First-principles data

At the r2SCAN level, a (11-20)-oriented surface of YNi4ZnSn2 in R-3m (6.3 Å thin film) shows a theoretical band gap of 0.00 eV.
At the HSE06 level, a (0 0 1)-oriented surface of MnGeO3 in C2/c (7.7 Å thin film) (remark: not the ground state) shows a theoretical band gap of 2.06 eV.
At the PBEsol+DMFT level, Ti6CuTe2 in P-62m shows a theoretical band gap of 0.00 eV.
At the HSE06 level, a (100) film of In8Al (about 10 Å thick, with Pb for the outermost In) shows a theoretical band gap of 0.00 eV.
According to r²SCAN+SOC, a (0 1 0)-oriented surface of Au4Cu2Zn3 in C2/m (7.6 Å thin film) has a theoretical band gap of 0.00 eV.
According to r2SCAN, TlCl in Fm-3m has a theoretical band gap of 2.72 eV. In the lab, TlCl (Pm-3m) shows a band gap of 3.2 eV (single crystal, luminescence excitation spectra).
According to HSE06, a (1 1 0)-oriented surface of Zr5MoRh4 in P4/mmm (4.7 Å thin film) has a theoretical band gap of 0.00 eV.
At the r2SCAN level, a (1 1 0)-oriented surface of Mg5Zr4 in I4/mmm (13.9 Å thin film) shows a theoretical band gap of 0.00 eV.
At the r2SCAN level, Ti2Cr2CN3 in R-3m shows a theoretical band gap of 0.00 eV.
According to HISS, HfCoGe in Pnma has a theoretical band gap of 0.00 eV.
At the HSE06 level, a (0 1 0)-oriented surface of NbW2Mo3 in Cmmm (9.5 Å thin film) shows a theoretical band gap of 0.00 eV.
According to r2SCAN, a (1 1 0)-oriented surface of SrLa2 in I4/mmm (10.6 Å thin film) has a theoretical band gap of 0.00 eV.